Computed values

CsMgAgSe2 (Cmme) | optPBE-vdW | E_f -1.04 eV atom⁻¹
MnGa4 (Im-3m), at 2 GPa | rMS-RPBEl | electronic DOS in a window of about ±0.4 eV centered on the Fermi energy 0.264 states/eV per atom | largest on-site spin moment 1.475 μ_B [expt.: MnGa4 (Im-3m): ordered moment 0.8 μB (for Mn, at 1.5 K, by neutron powder diffraction, on a polycrystal)]
zirconium monotelluride (P4/nmm) | DFT-LDA | volume 23.3 Å3/atom [expt.: ZrTe (P-6m2): volume 23.68 Å³/atom (diffraction)]
CoNi5 (Cmmm) | vdW-DF2 | theoretical bandgap energy 0.00 eV